| crystal | symmetry | method | bulk modulus [GPa] | experiment |
|---|---|---|---|---|
| TlSbF6 | R-3 | r²SCAN+rVV10 | 26 | - |
| MgTe | Pa-3 | r²SCAN+rVV10 | 39 | - |
| orthorhombic ZnTiO3 | Imma, No. 74 | r²SCAN+U | 160 | - |
| monoclinic ErSiBO5 | P21/c, No. 14 | DFT (r2SCAN) | 164 | - |
| tetragonal Rh4Pt2Be5 | I4mm, No. 107 | DFT (LDA) | 254 | - |
| tetragonal Cs2MgTe2 | P42/mcm, No. 132 | r²SCAN+rVV10 | 16 | - |
| rhombohedral Ba3Ca2As2Te2 | R-3m, No. 166 | r²SCAN+rVV10 | 36 | - |
| triclinic KH2S3 | P1, No. 1 | r²SCAN+rVV10 | 9 | - |
| cubic Fe2CoAs | F-43m, No. 216 | DFT (r2SCAN) | 197 | - |
| orthorhombic LuZr2Pt3Sn2Bi | Imm2, No. 44 | DFT (r2SCAN) | 129 | - |
| Ta3IrGe2C | Fd-3m | DFT-PBEsol | 248 | - |
| trigonal MgMn2P2 | P-3m1, No. 164 | DFT (r2SCAN) | 69 | - |
| tetragonal Cu7Se4 | I41, No. 80 | DFT (r2SCAN) | 45 | - |
| hexagonal Co4Ni3Sn7 | P6/mmm, No. 191 | DFT (r2SCAN) | 136 | - |
| cubic spinel Zn2GeO4 | - | DFT (r2SCAN) | 195 | Zn2GeO4 (R-3): bulk modulus 117.8 GPa (powder, 295 K, synchrotron X-ray diffraction in a diamond anvil cell) |
| tetragonal VF5 | I4, No. 79 | r²SCAN+rVV10 | 16 | - |
| Li4Mg2SiTe2 | P-3m1 | DFT (r2SCAN) | 36 | - |
| orthorhombic KLiBa2B12Se2 | C2221, No. 20 | DFT (r2SCAN) | 74 | - |
| orthorhombic Li3Ti3V5Co8Si8 | Pmm2, No. 25 | DFT (r2SCAN) | 187 | - |
| cubic IrCuAl2 | Fm-3m, No. 225 | r²SCAN+rVV10 | 193 | - |
| majindeite (Mg2Mo3O8) | - | r²SCAN+rVV10 | 184 | - |
| trigonal AlNbTe2 | P-3m1, No. 164 | DFT-PBEsol | 55 | - |
| orthorhombic KYGeS3 | Pnma, No. 62 | r²SCAN+rVV10 | 28 | - |
| monoclinic RbBa3BiZn2Ge3O14 | P21, No. 4 | DFT (r2SCAN) | 67 | - |
| hexagonal Na2LiSi3B3 | P63/mcm, No. 193 | DFT (r2SCAN) | 71 | - |
| triclinic Ca15Ti15Tc2O48 | P1, No. 1 | DFT (r2SCAN) | 178 | - |
| trigonal ZrZnAl22As24 | P3m1, No. 156 | DFT (r2SCAN) | 74 | - |
| triclinic KNa(HNO3)4(NO3)2 | P1, No. 1 | r²SCAN+D3 | 15 | - |
| tetragonal K2MgSiS4 | P42/mcm, No. 132 | r²SCAN+rVV10 | 39 | - |
| tetragonal Ir2AgP2Cl | P4/nmm, No. 129 | DFT (r2SCAN) | 56 | - |
| orthorhombic Gd2FeSbO7 | Imma, No. 74 | r²SCAN+U | 185 | - |
| orthorhombic Ca2Mg3Au9 | C222, No. 21 | DFT (r2SCAN) | 94 | - |